Q: What does r²SCAN give for In5Rh3La2 (Cmc2_1, no. 36)?
A: The average volume per atom is 22.3 Å^3/atom.

Q: What does r²SCAN give for CoSc3B7 (Cmcm, no. 63)?
A: The average volume per atom is 9.7 Å^3/atom.

Q: What does r²SCAN give for Ti2Mn4Ga3 (C2/m)?
A: The average volume per atom is 14.9 Å^3/atom.

Q: What does r²SCAN give for RhSr2SbO6 (P2_1/c, no. 14)?
A: The average volume per atom is 12.6 Å^3/atom.

Q: What does r²SCAN give for Cu2La2P3 (C2/m, no. 12)?
A: The average volume per atom is 20.3 Å^3/atom.

Q: What does r2SCAN+rVV10 give for C4H12Cl2CuN20 (P4nc, no. 104)?
A: The average volume per atom is 9.8 Å^3/atom.
Experiment gives it a volume of 10.27 Å³/atom (294 K, diffraction).

Q: What does r²SCAN give for In2CuPd9 (P4/mmm, no. 123)?
A: The average volume per atom is 15.4 Å^3/atom.

Q: What does r²SCAN give for Zn2Pt2Y (I4/mmm, no. 139)?
A: The average volume per atom is 18.1 Å^3/atom.

Q: What does r²SCAN give for Sc3MnSe6 (R-3, no. 148)?
A: The average volume per atom is 23.9 Å^3/atom.

Q: What does r²SCAN give for Pd2Gd5O12 (C2/m, no. 12)?
A: The average volume per atom is 13.6 Å^3/atom.

Q: What does r²SCAN give for NiNbTaP (P2_1/m, no. 11)?
A: The average volume per atom is 14.3 Å^3/atom.

Task: estimate the r2SCAN+rVV10 result for PbKCl3 (Cmcm, no. 63).
Answer: average volume per atom 29.6 Å^3/atom

Q: What does r²SCAN give for MnZr6S2 (P-62m, no. 189)?
A: The average volume per atom is 18.7 Å^3/atom.

Task: estimate the r²SCAN result for FeKP2S7 (C2, no. 5).
Answer: average volume per atom 24.3 Å^3/atom

Q: What does r²SCAN give for CaRhPdGa2 (I-4m2)?
A: The average volume per atom is 18.3 Å^3/atom.

Task: estimate the r2SCAN+U result for Pu3HgTl2O12 (P-1, no. 2).
Answer: average volume per atom 17.9 Å^3/atom

Q: What does r2SCAN+rVV10 give for OsTl3Br7 (P1, no. 1)?
A: The average volume per atom is 30.2 Å^3/atom.

Q: What does r²SCAN give for Co4Ni2Ir3 (C2/m)?
A: The average volume per atom is 12.1 Å^3/atom.

Task: estimate the r²SCAN result for IrScY (Pnma, no. 62).
Answer: average volume per atom 22.0 Å^3/atom

Q: What does r²SCAN give for RuCoFe6 (R-3m, no. 166)?
A: The average volume per atom is 12.0 Å^3/atom.

Task: estimate the r²SCAN result for Al4Ag8Y (I4/mmm, no. 139).
Answer: average volume per atom 17.6 Å^3/atom

Task: estimate the r²SCAN result for Ni2CaAsP (I4mm, no. 107).
Answer: average volume per atom 15.2 Å^3/atom

Task: estimate the r²SCAN result for CsSb2O4(PO4) (C2/m).
Answer: average volume per atom 16.3 Å^3/atom
Experiment gives it a volume of 15.97 Å³/atom (diffraction).

Q: What does r2SCAN+U give for FeLi4SbO6 (C2, no. 5)?
A: The average volume per atom is 9.3 Å^3/atom.